DFT results

Q: What does r²SCAN give for orthorhombic Ga2 O4 Pb1 [Ama2, no. 40]?
A: The cell volume per atom is 15.2 Å3/atom.
In experiments on it, the volume is 15.07 Å³/atom (diffraction).

Q: What does r²SCAN give for hexagonal ordered ZrSb0.5P0.5 [P63/mmc, no. 194]?
A: The cell volume per atom is 21.3 Å3/atom.

Task: estimate the r²SCAN result for orthorhombic Nb1 Si1 [Immm, no. 71].
Answer: cell volume per atom 16.6 Å3/atom

Task: estimate the r²SCAN result for Mg7Sn [P-6m2].
Answer: cell volume per atom 22.5 Å3/atom

Q: What does r²SCAN+rVV10 give for Sr2GaTaO6 [I4/m]?
A: The cell volume per atom is 12.2 Å3/atom.
In the lab, Sr2GaTaO6 (I4/m) shows a volume of 12.27 Å³/atom (298 K, diffraction).

Q: What does r²SCAN+rVV10 give for hexagonal B1 Ca3 O3 Sb1 [P63/mmc, no. 194]?
A: The cell volume per atom is 18.0 Å3/atom.

Q: What does r²SCAN+rVV10 give for rhombohedral Ge1 In1 Se3 [R-3, no. 148]?
A: The cell volume per atom is 25.5 Å3/atom.

Q: What does HSE06+D3 give for cubic In5 La3 O12 [Ia-3d, no. 230]?
A: The cell volume per atom is 14.5 Å3/atom.

Task: estimate the r²SCAN+rVV10 result for ZrPt6Sn [P4/mmm].
Answer: cell volume per atom 16.1 Å3/atom

Task: estimate the r²SCAN+rVV10 result for triclinic Ag1 Bi24 Se24 Te23 [P1, no. 1].
Answer: cell volume per atom 31.9 Å3/atom

Task: estimate the r²SCAN result for Fe2Al3Si [P4mm].
Answer: cell volume per atom 12.2 Å3/atom

Task: estimate the r²SCAN result for K3BiO3 [I-43m].
Answer: cell volume per atom 21.8 Å3/atom

Task: estimate the r²SCAN result for hexagonal Au2 Ca1 Ga2 Zr1 [P-6m2, no. 187].
Answer: cell volume per atom 20.2 Å3/atom

Q: What does r²SCANh give for orthorhombic As1 Cu1 Pt1 S2 [Cmc21, no. 36]?
A: The cell volume per atom is 17.4 Å3/atom.
Experiment gives it a volume of 17.45 Å³/atom (diffraction).

Q: What does r²SCAN give for cubic Nb1 Sn1 Ti2 [Fm-3m, no. 225]?
A: The cell volume per atom is 17.8 Å3/atom.

Task: estimate the GGA-PBEsol result for B2 PdCu [Pm-3m, no. 221].
Answer: cell volume per atom 13.0 Å3/atom
In the lab, it shows a volume of 13.34 Å³/atom (diffraction).

Q: What does r²SCAN give for hexagonal Ca3 Cu8 Sn4 [P63mc, no. 186]?
A: The cell volume per atom is 18.3 Å3/atom.

Task: estimate the r²SCAN result for La3Os2O10 [C2/m].
Answer: cell volume per atom 13.2 Å3/atom
Measurements on it find a volume of 13.17 Å³/atom (diffraction).

Task: estimate the r²SCAN result for orthorhombic Mn2 O3 [Ibca, no. 73].
Answer: cell volume per atom 10.4 Å3/atom
Experimentally, Mn2 O3 (Ia-3) has a volume of 10.48 Å³/atom (diffraction).

Q: What does r²SCAN give for hexagonal Ni1 P2 Zr2 [P63/mmc, no. 194]?
A: The cell volume per atom is 16.1 Å3/atom.

Task: estimate the r²SCAN+rVV10 result for tetragonal Al1 Li1 Se2 [I-42d, no. 122].
Answer: cell volume per atom 22.9 Å3/atom

Q: What does r²SCAN give for monoclinic Bi1 Ga11 Nb18 [C2, no. 5]?
A: The cell volume per atom is 17.1 Å3/atom.

Task: estimate the r²SCAN+U result for trigonal Mn1 O6 Sb2 [P-31m, no. 162].
Answer: cell volume per atom 12.2 Å3/atom
Measurements on it find a volume of 12.16 Å³/atom (298 K, diffraction).

Task: estimate the r²SCAN+rVV10 result for tetragonal Ag16 Al7 Ga8 In1 Te32 [I-4, no. 82].
Answer: cell volume per atom 30.4 Å3/atom

Task: estimate the HSE06+D3 result for rhombohedral As1 Ge3 Li1 Te5 [R3m, no. 160].
Answer: cell volume per atom 24.6 Å3/atom

Task: estimate the r²SCAN+rVV10 result for BaCuSb [P63/mmc].
Answer: cell volume per atom 28.7 Å3/atom

Task: estimate the DFT-LDA result for tetragonal S4 V5 [I4/m, no. 87].
Answer: cell volume per atom 13.2 Å3/atom
When S4 V5 (I4/m) is measured, the volume is 14.47 Å³/atom (diffraction).

Task: estimate the r²SCAN result for triclinic F40 Lu1 Mg8 Sb7 [P1, no. 1] (spin-unpolarized).
Answer: cell volume per atom 13.6 Å3/atom

Task: estimate the r²SCAN+rVV10 result for MgGeAs2 [I-42d].
Answer: cell volume per atom 24.4 Å3/atom

Q: What does r²SCAN give for hexagonal Al5 Co2 [P63/mmc, no. 194]?
A: The cell volume per atom is 13.4 Å3/atom.
When it is measured, the volume is 13.67 Å³/atom (diffraction).

Task: estimate the r²SCAN+rVV10 result for triclinic S1 Sc1 Se1 [P-1, no. 2].
Answer: cell volume per atom 21.1 Å3/atom

Task: estimate the r²SCAN result for orthorhombic O3 Sc1 V1 [Pnma, no. 62].
Answer: cell volume per atom 10.2 Å3/atom